Calculated properties

crystal & symmetry & case & functional & remark & result & measured \\
\hline
NbWO4 & Cmmm & +0.75% uniaxial strain along [100] & PBE & - & computed band gap 0.00 eV & - \\
cubic ReO3 & - & (110)-plane biaxial strain: +1% & WC & - & mean Fermi velocity 8.644 10⁵ m/s; energy relative to the unstrained cell 3.727 meV/atom; mean in-plane stress, positive in tension 4.410 GPa & - \\
perovskite MgGeO3 & Pnma & - & PBEsol & - & mean electron mass 0.38 electron masses & - \\
PbZn2SeTe2 & Imm2 & - & LDA & - & volume 31.0 Å³ per atom & - \\
NbSTe & P-6m2, no. 187 & P-6m2 atomic arrangement with 5% mixed pairs & rev-vdW-DF2 & doubtful: it includes the strain energy of another functional's geometry & energy relative to the P-6m2 order with 30% unlike pairs -4.069 meV/atom & - \\
TaNb3Co12 & Pmm2 & - & r2SCAN & - & computed band gap 0.00 eV & - \\
Pd4PbSi & Pmmn & - & WC & - & computed band gap 0.00 eV & - \\
MgAl2CGe & P3m1, no. 156 & - & PBE & - & density of states within about 0.2 eV of the Fermi level 0.199 states/eV per atom & - \\
Li2SrCdSb2 & Pmc21, no. 26 & - & PBEsol & - & bulk modulus 31 GPa & - \\
SnSi5 & P3m1, no. 156 & - & r2SCAN & - & elastic Debye temperature 493.1 K & - \\
TaVO5 & P21/m, no. 11 & (010)-plane biaxial strain: +1.5% & PBEsol & - & volume 13.1 Å³ per atom & unstrained TaVO5 (Pnma): volume 16.19 Å³/atom (diffraction) \\
Ni3Al4 & C2/m, no. 12 & under uniaxial strain of +1% in the [010] direction & PBEsol & - & lattice constant a 11.29 Å; lattice constant b 3.879 Å; lattice constant c 4.726 Å; density 4.789 g/cm³; mean distance to the nearest neighbour 2.393 Å; shortest distance from Al to its first shell of neighbours 2.376 Å & - \\
PbGe3O8 & Immm, no. 71 & - & SevenNet-0 (machine-learned potential) & - & volume 11.0 Å³ per atom & - \\
baddeleyite (ZrO2) & - & - & PBE & - & volume 12.0 Å³ per atom & volume 11.74 Å³/atom (diffraction) \\
MoNi & R-3m, no. 166 & - & WC & doubtful: it includes the strain energy of another functional's geometry & energy of formation 0.20 eV per atom & - \\
Cd4TeS3 & P-43m & +1.6% uniaxial strain along [111] & Stillinger-Weber (force field) & - & lowest optical phonon at the zone centre (negative if imaginary) 102.0 cm⁻¹ & - \\